Calculated properties

compound	symmetry	case	expt.	functional	remark	result
C	Fd-3m	at 4 GPa	C (diamond, Fd-3m) at ambient pressure: electronic permittivity = 5.7, refractive index = 2.42 (at 514.5 nm); C (graphite, P63/mmc) at ambient pressure: size of the birefringence = 0.5 (single crystal)	DFT (PBE)	-	mean electronic relative permittivity 5.843; long-wavelength refractive index (mean over directions) 2.417; birefringence (extraordinary less ordinary index) 0.000
InMg2PO2	I4/mmm	-	-	revTPSS	-	density of states within about 0.2 eV of the Fermi level 0.112 states/eV per atom
LaCrO3	R-3c	-	volume = 11.79 Å³/atom (diffraction)	SevenNet-0 (machine-learned potential)	not the ground state	volume 12.2 Å³/atom
TiSnS4 (titanium tin sulfide)	P-3m1	+2.4% (0001) biaxial strain	-	GW (G₀W₀@PBE)	-	calculated smallest direct gap 1.364 eV
ordered Cd0.2Zn0.8S	R3m	-1% [0001] uniaxial strain	-	PET-OMat-S (machine-learned potential)	-	volume 21.2 Å³/atom
TiPtSi (titanium platinum silicide)	F-43m	-	-	PET-OMat-S+D3(BJ) (machine-learned potential)	-	volume 16.5 Å³/atom
MnZnS2	Cm	+0.75% biaxial strain in the (010) plane	-	DFT (PBEsol)	-	volume 19.7 Å³/atom
ordered LiTa0.5Nb0.5O3	R3	-2.4% (0001) biaxial strain	-	DFT (PBE)	-	strain normal to the (0001) plane 1.429 %
ordered Al0.5Ga0.5Sb	P-4m2	-	-	PBEsol+D3	doubtful: it includes the strain energy of another functional's geometry	formation energy -0.12 eV/atom
NiAl2B6	R-3m	-	-	DFT (PBEsol)	-	formation energy -0.03 eV/atom
Mo6CaS8 (molybdenum calcium sulfide)	R-3	-	-	rev-vdW-DF2	doubtful	density of states within about 0.4 eV of the Fermi level 0.453 states/eV per atom
TiSiO4	F-43m	-1.5% (001) biaxial strain	-	rigid-ion Morse (force field)	-	energy relative to the unstrained cell 2.570 meV/atom; mean in-plane stress, positive in tension -1.385 GPa